DFT results

With DFT-r2SCAN, we obtain for MoSi2-type AlCr2 (+2% uniaxial strain along [100], other dimensions held) a lowest q = 0 optical phonon frequency ν_opt (minus sign if imaginary) of 223.9 cm^-1. Calculations on Ni4TaHfSi4 (space group Cmmm) (at 5 GPa) with DFT-HSE06 yield a lowest q = 0 optical phonon frequency ν_opt (minus sign if imaginary) of 106.5 cm^-1. With DFT-r2SCAN, we obtain for RbKNaBi (space group F-43m) a mean atomic volume of 36 Å3/atom. Calculations on Fe3Al (space group Fm-3m) (+3.6% biaxial strain in the (111) plane) with MEAM (force field) yield a mean atomic volume of 13 Å3/atom. With DFT-r2SCAN, we obtain for AlCu2Pt (space group I-4m2) (on the lattice of PtNi2Al) a lowest q = 0 optical phonon frequency ν_opt (minus sign if imaginary) of 126.0 cm^-1. With DFT-r2SCAN, we obtain for VNbY2O8 (space group I-4) an orientation-averaged phonon thermal conductivity at 300 K of 4.368 W/m·K, a lattice thermal conductivity perpendicular to the c axis at 300 K of 4.782 W/m·K, a lattice contribution to the c-axis thermal conductivity at 300 K of 3.538 W/m·K and a mean κ_lat of the monoisotopic crystal at T = 300 K of 4.369 W/m·K. With DFT-r2SCAN, we obtain for LuBiO3 (space group R-3) (at 8 GPa) a low-frequency dielectric constant of 24. With DFT-r2SCAN, we obtain for strontium disilicide (space group P63mc) (remark: doubtful: two programs disagree under PBEsol) a direction-averaged Drude plasma frequency of 2.068 eV. Calculations on Mo4W2TaTi (space group R-3m) with DFT-PBEsol yield an incompressibility of 261 GPa. Calculations on YScAg4 (space group Cmmm) with DFT-r2SCAN yield an electrical resistivity at 300 K of 12 micro-ohm cm. Calculations on CsKMg2Sb2 (space group P4mm) with DFT-r2SCAN yield a hole conductivity effective mass (directional harmonic mean) of 0.521 m_0. With PET-OMAD-S (machine-learned potential), we obtain for WMoPt2 (space group P4/mmm) a Voigt–Reuss–Hill shear modulus of 153.5 GPa, an isotropic Young's modulus in the Voigt–Reuss–Hill (VRH) scheme of 392.4 GPa, an elastic stiffness c11 of 574.3 GPa, an elastic stiffness c12 of 131.3 GPa, an elastic stiffness c13 of 190.7 GPa and an elastic stiffness c33 of 476.9 GPa. With DFT-PBEsol, we obtain for Sn2SiN4 (space group P21/m) a mean atomic volume of 14 Å3/atom. With PBEsol0, we obtain for GaMnInF6 (space group P312) (+3% biaxial strain in the (0001) plane, other dimensions held) a maximum atom-resolved spin moment of 4.483 Bohr magnetons, a strain energy per atom of 11.19 meV atom⁻¹ and an average in-plane normal stress (+ tensile, − compressive) of 3.481 GPa. Calculations on AlCuCa (space group P-6m2) with DFT-PBEsol yield a theoretical E_gap of 0.0 eV. Calculations on PdCu (space group P4/mmm) (on the lattice of AuCu) with PET-OMAD-S (machine-learned potential) yield a lowest q = 0 optical phonon frequency ν_opt (minus sign if imaginary) of 148.1 cm^-1. Calculations on ordered Sn0.25Si0.25Ge0.5 (space group P-4m2) with PET-OMat-S (machine-learned potential) yield a mean atomic volume of 26 Å3/atom. Calculations on WC-type niobium nitride (at 2.5 GPa) with DFT-r2SCAN yield a mean atomic volume of 11 Å3/atom. Experimentally, NbN (P-6m2) at ambient pressure has a volume of 10.44 Å³/atom (diffraction). With PET-OMAD-S (machine-learned potential), we obtain for Au6Sb3Te2Se (space group Cm) an incompressibility of 85 GPa. With DFT-PBEsol, we obtain for ordered Sr0.5Ca0.5Al0.5Ga0.5 (space group F-43m) a θD from the mean sound velocity of 286.3 K. Calculations on titanium disulfide (space group Pca21) (on the lattice of HfS2) with DFT-PBEsol yield a lowest q = 0 optical phonon frequency ν_opt (minus sign if imaginary) of 51.74 cm^-1. With DFT-r2SCAN, we obtain for CoRh3Si8 (space group Pm-3m) an E_form of -0.5 eV/atom. Calculations on IrTiP (space group P-62m) with DFT-PBEsol yield an incompressibility of 244 GPa. With r²SCAN+D3(BJ), we obtain for BiYK2S4 (space group P2/m) (+0.75% uniaxial strain along [100]) a mean atomic volume of 26 Å3/atom. Calculations on ordered BCl1.5I1.5 (space group Pm) (at 4.5 GPa) with optB86b-vdW yield a mean atomic volume of 25 Å3/atom. Calculations on K2AgRhH6 (space group P-3m1) (on the lattice of Rb2AgRhH6) with DFT-HSE06 yield an average nearest-neighbour interatomic distance of 1.959 Å and an average distance from the K site to its 9 nearest neighbors of 2.977 Å. With DFT-r2SCAN, we obtain for ordered K0.5Rb0.5AlS2 (space group Pm) a mean atomic volume of 31 Å3/atom. With DFT-r2SCAN, we obtain for hafnium germanate (space group P21212) an E_form of -2.7 eV/atom. With DFT-r2SCAN, we obtain for ordered W0.75Mo0.25Ta2 (space group Immm) (remark: without LO-TO splitting) a top zone-centre optical mode of 217 cm^-1. Calculations on Ta4GaSi (space group I422) with DFT-HSE06 yield a theoretical E_gap of 0.0 eV. Calculations on NaH3N3C3O3Cl (space group R3m) (-2.25% biaxial strain in the (0001) plane) with GW (G0W0 from HSE06) (remark: doubtful: the step to a band edge, which was taken from another method's bands, may not hold here) yield a theoretical Eg^dir of 8.903 eV. Calculations on NiYP2 (space group I-4m2) with LDA (VWN) yield a DOS near EF (about ±0.2 eV) of 0.315 states/eV per atom and a mean magnitude of the group velocity on the Fermi surface of 6.034 10⁵ m/s.